Simulation summary

With r2SCAN, we obtain for silica in P6_522 a theoretical minimum vertical band gap of 6.525 eV. Measurements on SiO2 (P42/mnm) find an optical gap of 8.75 eV (single crystal, 290 K, optical absorption threshold). With MACE-MPA-0 (machine-learned potential), we obtain for ordered Ta3.5Nb0.5CN in Pm (-2.4% biaxial strain in the (010) plane) a mean atomic volume of 13.2 Å3/atom.